Experiment gives As1 Cu3 S4 (enargite, Pmn21) a formation enthalpy of -179 kJ/mol (298.15 K). At the MACE-MPA-0 (machine-learned potential) level, As1 Cu3 S4 in No. 215 shows a formation energy of -0.2 eV/atom.
At the r2SCAN level, O8 Si2 Sn1 Zr1 in No. 82 (superlattice period 1 + 1) shows a median energy of the optical transitions of 10.30 eV.
Measurements on Sn (I41/amd) find a volume of 27.05 Å³/atom (diffraction). At the TPSS level, hexagonal close-packed Sn shows a volume of 27 Å³/atom.
According to LDA, O2 Ru1 in No. 136 has a density of states within about 0.4 eV of the Fermi level of 0.718 states/eV per atom.
According to r2SCAN, Ba1 Co2 Ga4 Mg2 Sr1 in No. 123 (superlattice period 1 + 1) has a theoretical band gap of 0.0 eV.
At the HSE06 level, Hf2Ni8AgHg in Pmn21 (2 + 2 superlattice) shows a formation energy of -0.3 eV/atom.
According to PET-OMAD-S (machine-learned potential), Ba2 Cu3 Mg1 P2 Sb2 in No. 6 (superlattice period 2 + 2) has a volume of 21 Å³/atom.
According to PBEsol, Al3 Ta2 in No. 12 has a theoretical band gap of 0.0 eV.
According to HSE06, Ca1 Co4 Ga4 Sr1 in No. 22 (superlattice period 1 + 1) has a formation energy of 0.0 eV/atom.
At the r2SCAN level, Ge1 La4 P1 Te2 in No. 65 shows a volume of 32 Å³/atom.
According to HSEsol, a 2D form of Co1 Se1 (two monolayers in the same orientation, selenium above selenium) has a work function of 4.7 eV.
According to PET-OMat-S (machine-learned potential), Ir4Co3Ni3 in P4/mmm (1 + 1 superlattice) has a shear modulus (Hill average) of 121.7 GPa, a Young's modulus (Hill average) of 303.5 GPa, a Poisson's ratio (Hill average) of 0.247, a longitudinal speed of sound in a polycrystal of 4.905 km/s, a transverse speed of sound in a polycrystal of 2.842 km/s and an elastic Debye temperature of 406.1 K.
At the LDA level, Ir1 Rh1 W2 in No. 51 (superlattice period 1 + 1) shows a density of states within about 0.4 eV of the Fermi level of 0.700 states/eV per atom.
At the r2SCAN level, C6 Mo2 Si3 V1 in No. 156 shows a lattice constant a of 3.106 Å, a lattice constant c of 16.31 Å, a density of 4.864 g/cm³, a mean distance to the nearest neighbour of 1.916 Å and a mean distance from Mo to its 4 nearest neighbours of 2.044 Å.
According to optB88-vdW+SOC, Co1 Ni1 Pd2 Pt2 in No. 99 (superlattice period 1 + 1) has a magnetic moment of 0.6 μB/atom.
At the HSE06 level, Hf4C in Pm-3m (remark: doubtful: it includes the strain energy of another functional's geometry) shows a formation energy of -0.3 eV/atom.
According to MS-B86bl, Ga1 Ir2 W1 in No. 123 has a theoretical band gap of 0.0 eV.
At the PET-OMAD-S (machine-learned potential) level, Ir4In3Pb3 in P2/c (2 + 2 superlattice) shows a volume of 20 Å³/atom.
At the HSE12s level, Ag1 Au4 In1 in No. 65 shows a theoretical band gap of 0.0 eV.
At the SevenNet-0 (machine-learned potential) level, P1 Y5 in No. 166 (remark: doubtful: it relaxed to a cell whose proportions differ from the given one's by over 8%) shows a formation energy of -0.5 eV/atom.
At the PBEsol level, B1 C1 Ru2 Y4 Zn2 in No. 51 (superlattice period 2 + 2) shows a volume of 19 Å³/atom.
At the PBEsol level, Co1 Ni3 S2 Se2 in No. 35 (superlattice period 1 + 1) shows a mean distance from S to its 4 nearest neighbours of 2.160 Å.
At the PET-OMAD-S+D3(BJ) (machine-learned potential) level, Ga1 Sb1 Se2 Te1 in No. 160 shows a volume of 26 Å³/atom.
At the r2SCAN level, Al1 As2 Ga1 In2 N2 in No. 7 (superlattice period 2 + 2) shows a mean distance from Ga to its nearest neighbour of 1.959 Å and a mean distance from Al to its nearest neighbour of 1.865 Å.